DFT results

Task: estimate the PBEsol result for a neutral Ga-on-Sb antisite in GaBAsSb in Pmm2 (32-atom cell, from the pure elements).
Answer: formation enthalpy -0.35 eV

Task: estimate the r2SCAN+rVV10+SOC result for a C_i⁰ center in Sc2ZrNiCu2Al3 in Amm2 (36-atom cell).
Answer: DOS near E_F (about ±0.4 eV) 0.562 states/eV per atom

Task: estimate the HSE12 result for a neutral Pd vacancy (site 3 of 4) in Mg2MoPd9 in P4/mmm (48-atom cell).
Answer: DOS near E_F (about ±0.4 eV) 0.377 states/eV per atom

Q: What does PBEsol+DMFT give for the (110) facet of FePt2 in I4/mmm (9.6 Å film)?
A: The largest long-lived d-shell local moment in the paramagnetic state is 2.907 μB and the highest instantaneous on-site magnetic moment of the d electrons is 3.047 μB.

Task: estimate the PBEsol result for K2MnH6 in Fm-3m (remark: without LO-TO splitting).
Answer: maximum zone-center phonon frequency (no LO-TO splitting) 1708 cm-1

Q: What does PET-OMat-S (machine-learned potential) give for a neutral N interstitial in MnIr2Co in P4/mmm (32-atom cell, from the pure elements)?
A: The formation enthalpy is 1.25 eV.

Task: estimate the r2SCAN-L result for LaPt4Ni in P6/mmm.
Answer: volume per atom 18.1 A^3/atom

Task: estimate the r2SCAN result for the (10-11) facet of CuGaSn in R-3m (11.0 Å film).
Answer: DOS near E_F (about ±0.2 eV) 0.313 states/eV per atom

Task: estimate the r2SCAN+SOC result for a W_Ta center (next to 3 Mo and 11 Ta) in Ta6Mo in R-3m (1 in 24) (remark: doubtful: it includes the strain energy of another functional's geometry).
Answer: substitution energy E_sub 0.05 eV

Q: What does PBEsol give for a Li_Sc center in Sc2C in P-3m1 (1 in 18)?
A: The DOS near E_F (about ±0.4 eV) is 0.751 states/eV per atom.

Q: What does HSEsol+SOC give for ordered Mg0.5Zn0.5Ag in P4/mmm?
A: The volume per atom is 16.4 A^3/atom.
Experimentally, Mg0.5Zn0.5Ag (Fm-3m) has a volume of 16.78 Å³/atom (diffraction).

Task: estimate the HISS result for K2Ni3Se4 in Fddd.
Answer: theoretical bandgap energy 2.11 eV

Q: What does r2SCAN+D3(BJ) give for ordered KAlSe0.5S0.5Te in C2 (remark: doubtful: it includes the strain energy of another functional's geometry)?
A: The mixing energy relative to KAlSTe and KAlSeTe in the I212121 structure is -1.178 meV/atom.

Q: What does PBEsol give for the (110) surface of Sc5IrNi4 in P4/mmm (6.6 Å film)?
A: The electron work function is 3.77 eV.

Q: What does rVV10 give for an isolated sheet of Bi3SbGa2Te9 in Cm (2 layers)?
A: The ionization potential is 5.14 eV.

Task: estimate the r2SCAN result for the (11-20) facet of Hf2AlN in R-3m (4.7 Å film).
Answer: DOS near E_F (about ±0.2 eV) 0.473 states/eV per atom